Q: What does PW91 give for a free-standing 2D crystal of Ga2In2SSe3 (remark: doubtful)?
A: The ionization potential is 6.17 eV.

Task: estimate the DFT (PBE) result for Al2Na2PbSi (No. 99).
Answer: energy of formation -0.04 eV per atom

Task: estimate the DFT (PBEsol) result for Ru2TaTi (No. 123).
Answer: volume 14.8 Å³ per atom

Task: estimate the r2SCAN meta-GGA result for CNNbTa (No. 156) (uniaxial [1-100] strain of +1%).
Answer: density of states within about 0.2 eV of the Fermi level 0.510 states/eV per atom and mean Fermi velocity 3.767 10⁵ m/s

Task: estimate the DFT (PBEsol) result for AlGaSbAs (Cm).
Answer: calculated band gap 0.00 eV

Task: estimate the SevenNet-0 (machine-learned potential) result for Co4Fe3 (No. 166).
Answer: volume 11.3 Å³ per atom

Task: estimate the DFT (PBEsol) result for LuNbO4 (P-4m2).
Answer: volume 11.0 Å³ per atom

Q: What does r2SCAN meta-GGA give for MgMn6Sn6 (No. 191) (ferromagnetic)?
A: The density of states within about 0.4 eV of the Fermi level is 0.631 states/eV per atom, the spin polarisation near the Fermi level is -42.55 % and the largest spin moment on one atom is 3.600 μB.
Experimentally, MgMn6Sn6 (P6/mmm) has an ordered moment of 2.32 μB (powder, for Mn, 2 K, neutron diffraction).

Task: estimate the DFT (PBE) result for HfO3Pb (No. 160) ((0001) plane strained biaxially by +2%, remaining dimensions unchanged).
Answer: energy relative to the unstrained cell 11.15 meV/atom and mean in-plane stress, positive in tension 6.202 GPa

Task: estimate the r2SCAN meta-GGA result for CaMg2Sb2 (No. 164).
Answer: volume 28.5 Å³ per atom
As measured, CaMg2Sb2 (P-3m1) has a volume of 28.51 Å³/atom (diffraction).

Q: What does MACE-MPA-0 (machine-learned potential) give for CoFe2Pd (No. 99)?
A: The bulk modulus is 169 GPa.

Q: What does PET-OMat-S (machine-learned potential) give for wurtzite InN (P63mc)?
A: The volume is 16.1 Å³ per atom.
In experiments on it, the volume is 15.39 Å³/atom (diffraction).

Task: estimate the MACE-MPA-0 (machine-learned potential) result for LaScAl2O6 (I-42m).
Answer: energy of formation -3.34 eV per atom

Task: estimate the SCAN result for Sc2InGaO6 (R3) (+1.5% biaxial strain in the (0001) plane) (remark: doubtful).
Answer: hole mass (harmonic mean over directions) 2.647 m_e

Q: What does r2SCAN meta-GGA give for As3Sn4 (No. 166) (remark: doubtful)?
A: The density of states within about 0.2 eV of the Fermi level is 0.311 states/eV per atom.

Task: estimate the DFT (PBE) result for bcc Au.
Answer: density of states within about 0.2 eV of the Fermi level 0.293 states/eV per atom, mean Fermi velocity 13.72 10⁵ m/s, elastic constant C11 131.4 GPa, elastic constant C12 140.7 GPa and elastic constant C44 54.19 GPa

Task: estimate the r2SCAN meta-GGA result for CrMg6Ni3O12 (No. 155).
Answer: largest spin moment on one atom 2.820 μB

Q: What does WC give for zincblende CGe (ε_biax = -2.25% in the (110) plane)?
A: The hole mass (harmonic mean over directions) is 0.349 m_e, the energy relative to the unstrained cell is 16.95 meV/atom and the mean in-plane stress, positive in tension is -10.50 GPa.

Task: estimate the AM05 result for thortveitite-type In2O7Si2 (lattice fixed to that of Sc2Si2O7).
Answer: calculated smallest direct gap 3.147 eV

Task: estimate the MACE-MPA-0 (machine-learned potential) result for PbS5Sn4 (No. 139) (ε_biax = -0.8% in the (001) plane).
Answer: volume 25.2 Å³ per atom

Q: What does DFT (PBEsol) give for HgSeTeZn (No. 156)?
A: The lowest optical phonon at the zone centre (negative if imaginary) is 26.61 cm⁻¹.

Task: estimate the DFT (PBEsol) result for Mg4SSeTe2 (No. 111).
Answer: static permittivity 7.7

Q: What does DFT (PBE) give for Fe2NiPt (No. 65) (uniaxial [001] strain of -1%)?
A: The density of states within about 0.2 eV of the Fermi level is 0.634 states/eV per atom, the mean Fermi velocity is 4.261 10⁵ m/s, the spin polarisation near the Fermi level is -45.32 %, the largest spin moment on one atom is 2.744 μB, the energy relative to the unstrained cell is 1.299 meV/atom and the uniaxial stress, positive in tension is -3.287 GPa.

Task: estimate the PBE+D3(BJ) result for 2H-PbI2 (P-3m1) (-3.6% biaxial strain in the (0001) plane).
Answer: hole mass (harmonic mean over directions) 0.615 m_e, energy relative to the unstrained cell 9.663 meV/atom and mean in-plane stress, positive in tension -1.072 GPa